First-principles data

Crystal & Space group & Case & Theory & Remark & Result & lab value \\
\hline
Ga$_2$AlSbAs$_2$ & No. 44 & - & PBEsol & - & E$_f$ -0.2 eV/atom & - \\
Sn$_4$Ge$_3$Si$_3$ & No. 44 & Al at the Sn position (next to 2 Si and 2 Sn), x_Al = 12.5% & PBE & - & unit-cell parameter a 4.157 Å; cell length b 4.237 Å; lattice parameter c 30.50 Å; average distance from the impurity site to the 4 nearest atoms 2.591 Å; ΔV/V (per-atom volumes) -2.189 % & - \\
D019 WCo$_3$ & No. 194 & - & PBE & - & magnetization M 0.2 Bohr magnetons per atom & - \\
GeSb$_2$Se$_2$Te$_2$ & No. 160 & - & rev-vdW-DF2 & - & E$_f$ -0.2 eV/atom & - \\
brookite TiO$_2$(010) & - & slab thickness = 4.6 Å & HSE06 & - & computed direct band gap 5.051 eV & bulk TiO2 (brookite, Pbca): band gap 3.0 eV \\
IrNiGe$_2$(010) & No. 11 & slab thickness = 3.6 Å & PW91 & - & γ$_{surf}$ 1.2 J/m2 & - \\
YScInN$_3$(110) & No. 107 & slab thickness = 4.7 Å & PBE & - & mean NN distance 2.225 Å; film thickness (nucleus to nucleus) 2.442 Å; minimum nearest-neighbour distance 2.092 Å & - \\
Cs$_2$SnPbI$_6$ & No. 123 & - & HSE06+D3(BJ) & - & computed bandgap energy 1.2 eV & Cs2SnPbI6 (alloy, Pnma): band gap 1.35 eV (film, optical absorption onset) \\
Sn$_3$Si$_5$ & No. 215 & neutral Sn on the Si site (next to 1 Si and 3 Sn), supercell size: 32 atoms & r2SCAN & - & mean outward relaxation of the nearest neighbours around the defect 0.162 Å; largest displacement magnitude among host-lattice atoms 0.171 Å & - \\
GeTe(10$\bar{1}$0) & No. 194 & slab thickness = 7.4 Å & PBE & - & valence band maximum below the vacuum level 4.1 eV & - \\
alpha-cristobalite-like CO$_2$(100) & - & slab thickness = 6.0 Å & PET-MAD-S 1.6 (machine-learned potential) & - & γ$_{surf}$ 0.2 J/m2 & - \\
Ba$_2$ZrSnO$_6$ & No. 123 & Nb at the Zr position, substitution level 1/4 & PBEsol & - & substitution energy 2.3 eV & - \\
9R Li & No. 166 & neutral vacancy (site 2 of 2), 48-atom host supercell, chemical potentials taken from the elemental phases & LDA & doubtful: it includes the strain energy of another functional's geometry & formation energy 0.7 eV & - \\
CoAu$_3$ & No. 221 & - & PBE & not the ground state & D$_{calc}$ 16.19 g/cm3; mean NN distance 2.867 Å; unit-cell parameter a 4.055 Å; average nearest-neighbor distance around Au (CN = 12) 2.867 Å; average nearest-neighbor distance around Co (CN = 12) 2.867 Å & - \\
WMoS$_2$Se$_2$ & No. 6 & Ta at the Mo position (site 2 of 2), substitution level 1/4 & PBE & doubtful & total magnetization of the cell 0.118 Bohr magnetons; max. atomic spin moment m$_s$ 0.018 Bohr magnetons & - \\
NiBrI & No. 160 & S at the Br position, substitution level 1/8 & PBE+D3(BJ) & - & unit-cell parameter a 3.747 Å; lattice parameter c 18.19 Å; average distance from the impurity site to the 3 nearest atoms 2.304 Å; ΔV/V (per-atom volumes) -2.354 % & - \\
InAl$_2$BSb$_4$ & No. 160 & - & PBE+D3 & doubtful & density of states N(E) averaged over approximately E$_F$ ± 0.4 eV 0.072 states/eV per atom & - \\
Li2GeO3 & Cmc21 & - & HSE06@PBE & - & computed bandgap energy 5.7 eV & optical gap 6.0 eV \\
NbMo & Pm-3m & (110) surface, 11.4 Å film & RPBE & - & density of states N(E) averaged over approximately E$_F$ ± 0.2 eV 0.845 states/eV per atom & - \\
Sn$_2$GeSe$_6$ & No. 12 & - & PBEsol+D3 & - & computed HOMO-LUMO energy gap ΔE$_{HL}$ 0.000 eV & - \\
alpha-GeSe & - & atomically thin sheet, 2 monolayers & LAK & - & valence band maximum below the vacuum level 4.6 eV & GeSe (orthorhombic layered, Pnma): ionisation energy 5.48 eV (XPS) \\
BiTeCl & P63mc & - & PBE+D3(BJ) & - & average electron effective mass 0.20 m_0 & BiTeCl (P63mc): electron mass 0.2 m_e (doped, in the basal plane, Shubnikov-de Haas oscillations) \\
LiSi$_2$N$_3$(110) & No. 36 & slab thickness = 4.6 Å & PBE0@PBE & - & computed bandgap energy 5.3 eV & bulk LiSi2N3 (Cmc21): optical gap 6.4 eV (the energy of exciton creation, at an unstated temperature, by diffuse reflectance) \\
HfZrO$_4$(010) & No. 7 & slab thickness = 10.5 Å & PBE0@PBE & - & computed direct band gap 6.561 eV & - \\
CdZnTe$_2$ & No. 156 & neutral vacant Zn site, supercell size: 36 atoms & r2SCAN & - & mean outward relaxation of the nearest neighbours around the defect -0.080 Å; largest displacement magnitude among host-lattice atoms 0.307 Å & - \\
BaSnGe$_2$(001) & No. 63 & slab thickness = 7.8 Å & revPBE+D3(BJ) & - & γ$_{surf}$ 0.8 J/m2 & - \\
monoclinic ZrO$_2$ & No. 14 & - & MACE-MPA-0+D3(BJ) (machine-learned potential) & - & E$_f$ -3.6 eV/atom & formation enthalpy -1094.8 kJ/mol (monoclinic, 298 K) \\
ZrSn$_2$S$_6$ & No. 12 & atomically thin sheet, 1-layer slab & PBE+D3(BJ) & - & mean NN distance 2.566 Å; geometric thickness (center to center of the outermost atoms) 2.993 Å; unit-cell parameter a 3.649 Å; cell length b 19.08 Å & - \\
CrB$_2$ & - & (11$\bar{2}$0) thin film, t ≈ 7 Å, outermost Cr atoms replaced with W & PBEsol & doubtful & degree of spin polarisation around E$_F$ 12.34 % & - \\
HfTi$_5$N$_6$ & No. 2 & O at the N position (next to 2 Hf and 4 Ti), substitution level 1/12 & LDA & - & density of states N(E) averaged over approximately E$_F$ ± 0.4 eV 0.403 states/eV per atom & - \\
Nb & - & neutral vacancy, supercell size: 32 atoms & r2SCAN & - & mean outward relaxation of the nearest neighbours around the defect -0.158 Å; largest displacement magnitude among host-lattice atoms 0.158 Å & - \\
CSi$_2$(010) & No. 12 & slab thickness = 4.8 Å & PBE & - & mean NN distance 1.741 Å; film thickness (nucleus to nucleus) 3.418 Å; minimum nearest-neighbour distance 1.370 Å & - \\